Calculated properties

crystal & space group & system & theory & remark & result & experiment \\
\hline
Cd4BeSTe4 & R3m, No. 160 & - & r²SCAN & - & density 5.429 g/cc; ⟨dNN⟩ 2.634 Å; cell parameter a 4.407 Å; unit-cell edge length c 54.62 Å; average distance from the Be site to its 4 nearest neighbors 2.585 Å & - \\
CsCl-type lead sulphide & - & pressurized to 1.5 GPa & HSE & - & theoretical band gap 0.00 eV & PbS (Fm-3m) at ambient pressure: band gap = 0.41 eV (direct) \\
SeOF2 (selenium oxydifluoride) & P21/m, No. 11 & - & r²SCAN+D3(BJ) & doubtful: two programs disagree under rev-vdW-DF2 & V/N 15.3 A^3/atom & SeOF2 (Pca21): volume = 16.44 Å³/atom (diffraction) \\
TiAu2 & I4/mmm & -0.75% biaxial strain in the (110) plane & AM05 & doubtful: the smearing may have much effect on the result & density of states N(E) averaged over approximately EF ± 0.2 eV 0.714 states/eV per atom; spin polarization near EF 11.69 %; maximum local spin moment 0.112 μ_B & - \\
MgGaF5 & C2/c, No. 15 & - & GGA-PBEsol & - & conduction-band effective mass 0.55 mₑ & - \\
HfMoZr4N6 & Pm, No. 6 & ε_[001] = -1.2%, uniaxial & r²SCAN+rVV10 & - & V/N 11.5 A^3/atom & - \\
Ta7Co & Im-3m, No. 229 & - & PET-OMat-S (machine-learned potential) & - & modulus of rigidity (Hill average) 44.79 GPa; aggregate Young's modulus Y (VRH) 124.6 GPa; elastic stiffness c11 257.7 GPa; elastic stiffness c12 155.9 GPa; elastic stiffness c44 41.14 GPa; VRH Poisson's ratio 0.391 & - \\
Sr2CaMgCu4Sb4 & C2/m, No. 12 & (001) biaxial strain, ε = -1% & PET-OMAD-S (machine-learned potential) & - & strain energy 1.444 meV per atom; average in-plane normal stress (+ tensile, − compressive) -1.028 GPa & - \\
La4Ag2CdGa & R-3m, No. 166 & - & BEEF-vdW & - & density of states N(E) averaged over approximately EF ± 0.2 eV 1.276 states/eV per atom & - \\
AuAg4 & I4/mmm, No. 139 & - & r²SCAN & - & E_form -0.03 eV per atom & - \\
W6Cu7 & R-3m, No. 166 & ε_[1-100] = +3%, uniaxial & r²SCAN & - & density of states N(E) averaged over approximately EF ± 0.4 eV 0.631 states/eV per atom; strain energy 6.439 meV per atom; σ_uniaxial (tensile > 0) 6.217 GPa & - \\
ordered SnSi2.5Ge0.5C3 & R3m, No. 160 & pressurized to 7.5 GPa & r²SCAN & - & V/N 12.6 A^3/atom & - \\
ordered CBr0.5I0.5 & C2/c, No. 15 & - & rev-vdW-DF2 & - & V/N 24.5 A^3/atom & - \\
Ba6InAu & I4/mmm & - & PET-MAD-S 1.6 (machine-learned potential) & - & V/N 49.4 A^3/atom & - \\
CdGeI4 & C2/m, No. 12 & - & evGW0@PBEsol & - & theoretical minimum direct energy gap 3.164 eV & - \\
UCuP2 & P4/nmm & - & GGA-PBEsol & - & density 9.487 g/cc; ⟨dNN⟩ 2.547 Å; cell parameter a 3.685 Å; unit-cell edge length c 9.371 Å; mean first-shell distance at the P site 2.604 Å & UCuP2 (tetragonal): density = 9.01 g/cm³ \\
Sc4Pt3Zn & P4/mmm, No. 123 & (001) biaxial strain, ε = +1.6% & SG4 & doubtful & strain energy 5.005 meV per atom & - \\
Ti4MoC2N3 & R3m & - & PET-OMat-S (machine-learned potential) & - & E_form -1.13 eV per atom & - \\
H2V2O5 & C2/m, No. 12 & (001) biaxial strain, ε = -1.2% & r²SCAN & - & cell parameter a 11.84 Å; b-axis length 2.842 Å; unit-cell edge length c 4.868 Å; density 3.743 g/cc; ⟨dNN⟩ 1.379 Å; minimum first-shell coordination distance d_min of O 1.014 Å & H2V2O5 (C2/m): a = 12.208, b = 2.997, c = 4.84 Å (nanostructure, powder X-ray diffraction, on the paper's own axes) \\
LaGeTeO6 & P312, No. 149 & - & r²SCAN & doubtful: the average over energy may be far from the value at the Fermi level itself, and can even change the other way & density of states N(E) averaged over approximately EF ± 0.2 eV 0.492 states/eV per atom & - \\
La2Ni4GaAl3 & P-4m2 & - & AM05 & - & E_form -0.51 eV per atom & - \\
TiV5C4 & P4/m, No. 83 & - & v2-sregTM & - & density of states N(E) averaged over approximately EF ± 0.2 eV 0.523 states/eV per atom & - \\
RbCuCaS2 & Cmme & - & AM05 & - & V/N 29.2 A^3/atom & - \\
BaLaS2F & P4/nmm, No. 129 & - & HSE & - & theoretical band gap 1.35 eV & - \\